We ran r²SCAN on rhombohedral ZnMgSe2 (space group R3m) (ε_biax = +2.4% in the (10-10) plane, all other strains zero) and found that its orientationally averaged effective hole mass (harmonic average) is 0.415 m₀, its strain-induced change in total energy is 11.05 meV per atom and its mean biaxial stress (tension positive) is 2.865 GPa.
When β-bismuth ferrite is calculated with HSE06 (remark: not the ground state), the calculated bandgap energy is 2.0 eV.
When monoclinic Sr2Nb2O7 (strontium pyroniobate) (space group C2/m) is calculated with SCAN+rVV10, the formation enthalpy is -3.2 eV per atom.
We ran r²SCAN on trigonal CuSrO6I (space group P-31c) ((0001) plane strained biaxially by -2%) and found that its relative change in the (0001) interplanar spacing is 1.934 %.
When tetragonal Cu2Hf2GeSiAs2 (space group P-4m2) is calculated with PBEsol, the V/N is 16 Å3/atom.
We ran PET-OMat-S (machine-learned potential) on tetragonal VTl2SCl5 (space group I4mm) ((001) plane strained biaxially by +1%) and found that its V/N is 28 Å3/atom.
We ran PET-MAD-S 1.6 (machine-learned potential) on tetragonal Mn2WVTa4 (space group P4/mmm) ((001) plane strained biaxially by +3%) and found that its strain-induced change in total energy is 37.45 meV per atom and its mean biaxial stress (tension positive) is 12.35 GPa.
We ran HSE06 on tetragonal SnPt6Ta (space group P4/mmm) and found that its density of electronic states g(E) within roughly 0.2 eV on either side of the Fermi level is 0.366 states/eV per atom.
When rhombohedral Al4CuYGe2 (space group R-3m) is calculated with r²SCAN, the incompressibility is 90 GPa.
When Xe (space group Fm-3m) is calculated with HSE06+D3, the absorption edge at α = 10 μm⁻¹ is 7.998 eV, the reflectivity at 589 nm is 3.354 %, the refractive index at 589 nm is 1.448, the Im(ñ) at 589 nm is 0.000, the refractive index at 193 nm is 1.617 and the Im(ñ) at 193 nm is 0.000. As measured, Xe (solid, Fm-3m) has a refractive index of 1.443 (at 546.1 nm, solid at the triple point).
We ran HSE06@PBE on cubic Cs2AgBiBr6 (cesium silver bismuth bromide) (space group Fm-3m) ((111) plane strained biaxially by +2%) and found that its calculated bandgap energy is 2.0 eV. Experiment gives unstrained Cs2AgBiBr6 (double perovskite, Fm-3m) a band gap of 1.95 eV (diffuse reflectance).
We ran WC on cubic Mg2FeH6 (magnesium iron hydride) (space group Fm-3m) (applied [110]–[001] shear of +6.75%) and found that its calculated lowest direct bandgap is 1.787 eV.
When chalcopyrite silver aluminum sulfide (applied [110]–[001] shear of +3%) is calculated with evGW0@r²SCAN, the calculated bandgap energy is 3.4 eV. As measured, unstrained AgAlS2 (I-42d) has a band gap of 3.13 eV (single crystal, room-temperature gap).
We ran HSE06+D3(BJ) on trigonal Sn3VSe8 (space group P-3m1) ((0001) plane strained biaxially by -0.75%) and found that its net magnetic moment μ is 0.1 Bohr magnetons per atom.
We ran PET-OMat-S+D3(BJ) (machine-learned potential) on triclinic C12H4F4Cl2O2 (space group P-1) (remark: doubtful: it relaxed to a cell whose proportions differ from the given one's by over 8%) and found that its V/N is 13 Å3/atom.
When hexagonal TiHfSb (space group P-62m) is calculated with r²SCAN, the formation enthalpy is -0.5 eV per atom.
When trigonal Ac2O3 (actinium oxide) (space group P-3m1) ((0001) plane strained biaxially by -2%) is calculated with mBJ+SOC, the calculated bandgap energy is 4.9 eV.
When trigonal RuBa3Sb2O6 (space group P-3m1) is calculated with PBEsol, the formation enthalpy is -1.7 eV per atom.
When tetragonal Ga3LiAs2Se2 (space group P-4m2) is calculated with HSE06, the me* is 0.12 m₀.
We ran r²SCAN on orthorhombic CuRu4Ta3 (space group Pmmm) (+2% [001] uniaxial strain, lateral dimensions fixed) and found that its average nearest-neighbor distance is 2.646 angstrom, its minimum first-shell coordination distance d_min of Ta is 2.580 angstrom and its distance from tantalum to the furthest atom in its first coordination sphere is 3.232 angstrom.
When trigonal CrMgRbCsH6 (space group P3m1) (spin-restricted) is calculated with PBEsol, the V/N is 16 Å3/atom.
When tetragonal Ir9Co2Rh (space group P4/mmm) is calculated with r²SCAN, the formation enthalpy is 0.1 eV per atom.
We ran DD-PBE0 on monoclinic C10H6O6 (space group C2/c) and found that its calculated bandgap energy is 4.9 eV.
We ran PBEsol on monoclinic Zn5HgSTe3Se2 (space group Pm) and found that its formation enthalpy is -0.5 eV per atom.
When rhombohedral Zn2HgBeS4 (space group R3m) is calculated with PBEsol, the a-axis lattice constant is 3.764 angstrom, the c-axis length is 37.77 angstrom, the ρ is 5.037 g/cm^3 and the average nearest-neighbor distance is 2.256 angstrom.
We ran LDA on Mg2La2Sb2C (space group I4/mmm) and found that its formation enthalpy is -0.7 eV per atom.
We ran rev-vdW-DF2 on monoclinic InTlCl6 (space group C2) ((001) plane strained biaxially by -1.2%) and found that its me* is 0.66 m₀.
When tetragonal PtPd2V3 (space group P4/mmm) (uniaxial strain ε = +2.4% along [110]) is calculated with GW (G₀W₀@PBE), the calculated bandgap energy is 0.0 eV.
When tetragonal Sn2InLu (space group P4/nmm) is calculated with r²SCAN, the V/N is 25 Å3/atom.
We ran HISS on YAuPd4 (space group F-43m) and found that its V/N is 17 Å3/atom.
When trigonal Ta2Li2SeTe3 (space group P3m1) (external pressure of 4 GPa) is calculated with CHGNet 0.3.0 (machine-learned potential), the elastic modulus C44 is 29.38 GPa, the isotropic Poisson ratio (VRH) is 0.363, the longitudinal acoustic velocity (polycrystalline average) is 3.415 km s⁻¹, the transverse wave speed cT in a polycrystalline solid is 1.585 km s⁻¹ and the Debye temperature from elastic constants is 195.3 K.
We ran PBEsol on monoclinic NbV2CrN4 (space group C2/m) and found that its net magnetic moment μ is 0.3 Bohr magnetons per atom.